Computed values

formula	symmetry	system	method	remark	result	measured
tetragonal NbVCo2Sb2	P-4m2	-	optB86b-vdW	-	formation enthalpy -0.21 eV/atom	-
zinc blende AlN	-	+1.12% shear deformation between [110] and [001]	TASK	-	calculated band gap 4.57 eV	unstrained AlN (zinc blende, F-43m): band gap = 5.34 eV (indirect)
HfTiO4	C2/m	-	GGA-PBEsol	without LO-TO splitting	maximum zone-center phonon frequency (no LO-TO splitting) 804 cm^-1	-
orthorhombic NaAgSe	Cmme	-	DD-RSH-CAM	-	calculated E_g^dir 3.966 eV	-
hexagonal YHBr2	P63/mmc	biaxially strained by +1.2% in the (0001) plane	HSE06+D3	without LO-TO splitting	maximum zone-center phonon frequency (no LO-TO splitting) 1078 cm^-1	-
tetragonal CoGa2Se4	I-42m	biaxially strained by +0.75% in the (001) plane	r²SCAN	-	highest Γ-point phonon frequency of the simulation cell 285.2 cm^-1; largest local magnetic moment (spin contribution) 2.388 μ_B; energy relative to the unstrained structure 0.662 meV atom⁻¹; mean in-plane stress (negative in compression) 0.591 GPa	-
orthorhombic In3Al2Sb5	Imm2	-	GGA-PBEsol	-	average volume per atom 32.3 Å3/atom	-
orthorhombic Al3PAs2	Cmc21	-	GFN1-xTB (tight binding)	-	Debye temperature from elastic constants 366.6 K	-
monoclinic BaSrMo2O8	Pm	biaxially strained by -1.6% in the (100) plane	PET-OMAD-S (machine-learned potential)	without LO-TO splitting	maximum zone-center phonon frequency (no LO-TO splitting) 902 cm^-1	unstrained BaSrMo2O8 (alloy, I41/a): highest zone-centre phonon = 892 cm⁻¹ (FT-Raman)
orthorhombic Co3Al2Ge	Cmmm	-	GGA-PBEsol	-	magnetization M 0.22 μB/atom	-
rhombohedral SrNiCuZn	R3m	-	r²SCAN	-	cell parameter a 4.185 angstrom; lattice parameter c 15.72 angstrom; D_calc 5.750 g/cc; mean distance to the closest neighbouring atom 2.560 angstrom	-
monoclinic Y4Ge2Br3Cl	Cm	-	r²SCAN	doubtful: it includes the strain energy of another functional's geometry	formation enthalpy -1.82 eV/atom	-
hexagonal Ru2Si	P-62m	-	HISS	-	average volume per atom 13.0 Å3/atom	-
rhombohedral Ba2Rh2Zn	R-3m	biaxially strained by -1.6% in the (0001) plane	PET-OMat-S (machine-learned potential)	without LO-TO splitting	maximum zone-center phonon frequency (no LO-TO splitting) 219 cm^-1	-
Sn5Ge2Si3	R3m	-	PET-OMAD-S (machine-learned potential)	-	modulus of rigidity (Hill average) 21.48 GPa; E_Hill 56.56 GPa; stiffness matrix element C11 78.58 GPa; stiffness matrix element C12 34.00 GPa; stiffness matrix element C13 35.33 GPa; stiffness matrix element C33 98.44 GPa	-
trigonal KLiBe2Sb2	P-3m1	-	HSE06	-	calculated E_g^dir 1.801 eV	-
CaSnS2	P4/mmm	on the lattice of CaSnSe2	r²SCAN	-	mean distance to the closest neighbouring atom 2.989 angstrom; ⟨d_NN⟩ (S site, 6-fold coordination) 2.992 angstrom	-
Ba2MgSb2	Cmc21	on the lattice of Ba2MgBi2	DD-r²SCANH	-	calculated band gap 1.57 eV	-
delafossite ScCuO2	R-3m	-	LDA	-	lowest zone-center optical phonon frequency (negative if imaginary) 136.4 cm^-1	-
CdInAsS	R3m	-	PET-OMAD-S (machine-learned potential)	-	average volume per atom 26.6 Å3/atom	-
orthorhombic Hf5Mo	Cmmm	-	r²SCAN	-	D_calc 12.98 g/cc; mean distance to the closest neighbouring atom 2.870 angstrom; cell parameter a 4.920 angstrom; length of lattice vector b 15.28 angstrom; lattice parameter c 3.365 angstrom; ⟨d_NN⟩ (Hf site, 14-fold coordination) 3.248 angstrom	-
monoclinic YNbSe4	C2/c	+2% biaxial strain in (010), no Poisson relaxation	r²SCAN	-	lowest zone-center optical phonon frequency (negative if imaginary) 59.31 cm^-1	-
YCu2P2	P-3m1	-	HSE03	-	calculated band gap 0.00 eV	-
monoclinic PtSBr2	P21/m	biaxially strained by +1% in the (100) plane	r²SCAN+rVV10	-	calculated band gap 1.45 eV	-